Rb2AuBi (No. 63) by DFT (LDA) → direction-averaged hole mass m_h (harmonic mean) 1.706 m0, Voigt–Reuss–Hill shear modulus 6.62 GPa, modulus of elasticity (Hill average) 18.00 GPa, ν (Hill average) 0.359, longitudinal acoustic velocity (polycrystalline average) 2.098 km s⁻¹
SiSe2 (silicon(IV) selenide) (No. 72), pressurized to 6 GPa by SevenNet-l3i5+D3(BJ) (machine-learned potential) (remark: doubtful: it relaxed to a cell whose proportions differ from the given one's by over 8%; without LO-TO splitting) → top zone-centre optical mode 535 cm-1 [experiment: SiSe2 (bulk chain structure of edge-sharing tetrahedra, Ibam) at ambient pressure: highest zone-centre phonon 515 cm⁻¹ (Raman)]
Y4PAsBiSb (No. 10) by DFT-HSE06 → K_0 72 GPa
CaCdPH (P63mc) by SevenNet-0 (machine-learned potential) → Voigt–Reuss–Hill shear modulus 23.43 GPa, modulus of elasticity (Hill average) 61.03 GPa, elastic constant C11 88.12 GPa, elastic constant C12 34.76 GPa, elastic constant C13 37.84 GPa, elastic constant C33 68.40 GPa